[r2SCAN+rVV10] Lu3Pd5 [Cmcm], (0 0 1) surface plane: specific surface energy = 1.60 J m⁻²
[r2SCAN] PdSn4 [P3_121]: total magnetic moment per atom = 0.00 μ_B/atom
[r2SCAN+U+rVV10] Sr7MnTaW7O32 [P1]: B0 = 71 GPa
[r2SCAN+U] AlMg8O32V15 [R-3m]: volume per atom = 10.6 Å^3/atom
[r2SCAN] Al3BC3 [Imm2]: computed band-gap energy = 1.10 eV
[r2SCAN] CoH2Hf [Cmcm]: volume per atom = 9.3 Å^3/atom
[r2SCAN] Bi7CaLa7O32Te [P2]: mass per unit volume = 7.36 g/cm^3, formation energy with respect to competing phases = 37 meV/atom, atomisation energy per atom = 5.01 eV/atom
[r2SCAN] FeRuGe3 [P-4c2]: formation energy per atom = -0.06 eV/atom
[r2SCAN+rVV10] ordered Hg0.25Cd0.75Te2 [R-3]: formation energy per atom = -0.23 eV/atom
[PBEsol] Ir2PtTi2Zn [C2/m]: total magnetic moment per atom = 0.00 μ_B/atom
[r2SCAN] Ta2O5 [I41/amd]: volume per atom = 13.8 Å^3/atom; vs experiment: Ta2O5 (Pmmm): volume 12.73 Å³/atom (diffraction)
[r2SCAN+rVV10] CsCuS3Te [P2_13]: area-averaged γ of the equilibrium crystal shape (ECS) = 0.27 J m⁻², Wulff area ratio A_{hkl}/A_total for the dominant form = 96 %, flatness of the minimum-surface-energy crystal shape = 1, elongation of the Wulff shape = 1, sphericity (Wulff construction) = 0.91, formation energy ΔEf for a 5 nm crystallite = -0.444 eV/atom
[a search for hops corrected in HSE06 (with a learned potential, which alone relaxed some or all structures)] Li2MnSiO4 [Pmn21]: Li vacancy migration barrier for 3D diffusion (HSE06) = 2.02 eV
[HSE06] InSe3 [P1]: computed minimum direct energy gap = 1.55 eV
[r2SCAN+U] Ni3O4 [Cmmm], element: O: surface oxygen vacancy formation energy = 1.58 eV
[r2SCAN] sodium aluminate [Cm]: r2SCAN electronic dielectric constant = 2.51
[r2SCAN+rVV10] barium ozonide [C2/m]: maximum local magnetic moment = 0.26 Bohr magnetons, μ0M = 0.00 T, lowest energy among non-FM spin configurations, referenced to FM = -21 meV per magnetic atom
[the study of a defect (r2SCAN, against HSE06's band edges)] Ag3SeTaTe3 [R3m], tantalum-site hafnium: ΔEf of the defect at midgap under optimal growth conditions for its formation = 0.34 eV
[r2SCAN] AlCoO3 [R3c], non-spin-polarized: formation energy per atom = -2.31 eV/atom
[r2SCAN+rVV10] LaYO2(CN2) [Pbam], (113) surface: electron affinity (semilocal DFT) = 1.72 eV, semilocal ionization energy = 5.27 eV
[PET-MAD, on structures that it relaxed and DFT didn't] Re2FeNi12Ir8B6 [Fm-3m], (111) surface (remark: on the Ir side of (111), with the saddle 0.03 eV below the gas): dissociative adsorption barrier of gas-phase H2O (MLIP, on MLIP-relaxed structures) = 0.00 eV
[the study of a defect in DD-RSH-CAM (with r2SCAN's lattice and size correction)] orthorhombic copper zinc silicon sulfide, hydrogen at an interstitial site: EC − ED (DD-RSH-CAM) = 1.73 eV, defect acceptor ionization energy EA − EV from DD-RSH-CAM = 1.68 eV, min(ET − EV, EC − ET) for the deepest defect level in DD-RSH-CAM = 1.68 eV, DD-RSH-CAM formation energy of H_i⁺ at the VBM referenced to H2 gas = 0.59 eV
[HSE06] CuGeO4Zn [P4_122]: volume per atom = 10.4 Å^3/atom
[a learned potential, on slabs that it relaxed and DFT didn't] Na3SbTe3 [P2_13]: area-weighted surface energy of the Wulff shape (MLIP-relaxed slabs, no DFT relaxation) = 0.32 J m⁻², fractional contribution of the dominant facet family to the Wulff surface area, using MLFF-relaxed rather than DFT-relaxed slabs = 43 %, flatness of the equilibrium crystal shape from slabs relaxed with a machine-learning potential rather than DFT = 1, elongation of the equilibrium crystal shape from slabs relaxed with a machine-learned potential rather than DFT = 1, Wulff shape sphericity (MLIP-relaxed slabs, no DFT relaxation) = 0.95